Calculated properties

crystal; symmetry; system; theory; remark; result; measured
KLaSiS4; P21/m, No. 11; -; HSE06@PBE; -; "calculated largest spacing between adjacent energy levels near the Fermi level 3.786 eV; calculated E_gap (HOMO-LUMO) 3.786 eV"; -
WMoS2Te2; P3m1, No. 156; -; DFT (LDA); -; "calculated largest spacing between adjacent energy levels near the Fermi level 0.370 eV; calculated E_gap (HOMO-LUMO) 0.370 eV"; -
ordered Ge0.25Si0.75O2; Cmmm, No. 65; -; B3LYP; -; "calculated largest spacing between adjacent energy levels near the Fermi level 6.044 eV; calculated E_gap (HOMO-LUMO) 6.044 eV"; -
rock-salt BaS; Fm-3m; neutral Ba vacancy, 32-atom cell; r2SCANh; -; "calculated largest spacing between adjacent energy levels near the Fermi level 2.643 eV; total magnetization of the cell 2 μ_B; maximum local spin moment 0.162 μ_B"; undoped BaS (Fm-3m): band gap = 4.0 eV
ordered Ge0.7Si0.3; R3m, No. 160; -; DFT-HSE06; -; "calculated largest spacing between adjacent energy levels near the Fermi level 1.038 eV; calculated E_gap (HOMO-LUMO) 1.038 eV"; -
aluminum antimonide (AlSb); P3m1, No. 156; Ti(Al), site fraction 1/18; HSEsol; doubtful; calculated largest spacing between adjacent energy levels near the Fermi level 1.557 eV; undoped AlSb (F-43m): band gap = 1.68 eV (27 K)
HfSn2SiO8; C2/m, No. 12; Ge(Sn), site fraction 1/6; HSE06@PBE; -; "calculated largest spacing between adjacent energy levels near the Fermi level 3.915 eV; calculated E_gap (HOMO-LUMO) 3.915 eV"; -
In5AlP6; Pm; -; WC; -; "calculated largest spacing between adjacent energy levels near the Fermi level 0.642 eV; calculated E_gap (HOMO-LUMO) 0.642 eV"; -
GeSi4; Cm; -; DFT-PBE; -; "calculated largest spacing between adjacent energy levels near the Fermi level 0.588 eV; calculated E_gap (HOMO-LUMO) 0.588 eV"; Si0.8Ge0.2 (alloy, amorphous): optical gap = 1.62 eV (film, hydrogenated (a-Si1-xGex:H), glow discharge)
KLiSe; P4/nmm, No. 129; Cd(Li), site fraction 1/16; B3LYP+D4; -; "calculated largest spacing between adjacent energy levels near the Fermi level 2.658 eV; calculated E_gap (HOMO-LUMO) 0.472 eV"; -
tetragonal germanium dioxide; -; P(O), site fraction 1/16; r2SCAN0; doubtful; calculated largest spacing between adjacent energy levels near the Fermi level 2.360 eV; undoped GeO2 (rutile, P42/mnm): band gap = 4.6 eV (single crystal, spectroscopic ellipsometry)
lithium zinc thiophosphate (LiZnPS4); I-4, No. 82; Li(i)^0, 35-site supercell; DFT (LDA); -; "calculated largest spacing between adjacent energy levels near the Fermi level 2.266 eV; calculated E_gap (HOMO-LUMO) 0.000 eV"; undoped LiZnPS4 (I-4): optical gap = 3.38 eV (at an unstated temperature)
ordered Sr0.5Ca0.5Br2; R-3m, No. 166; V(Sr)^0, 24-site supercell; DFT-PBE; -; "calculated largest spacing between adjacent energy levels near the Fermi level 4.047 eV; calculated E_gap (HOMO-LUMO) 0.000 eV"; -
ordered Ga0.5Al1.5O3; R3, No. 146; V(Ga)^0, 40-site supercell; DFT-PBEsol; -; "calculated largest spacing between adjacent energy levels near the Fermi level 4.534 eV; calculated E_gap (HOMO-LUMO) 0.000 eV"; Ga0.5Al1.5O3 (alloy, R-3c): band gap = 7.88 eV (film, XPS energy-loss onset)
In2AlP3; P3m1, No. 156; -; PBE0; -; "calculated largest spacing between adjacent energy levels near the Fermi level 2.587 eV; calculated E_gap (HOMO-LUMO) 2.587 eV"; -
rhombohedral potassium niobate; R3m, No. 160; W(Nb), 25% W doping; DFT-PBE; -; "calculated largest spacing between adjacent energy levels near the Fermi level 1.501 eV; calculated E_gap (HOMO-LUMO) 0.000 eV"; -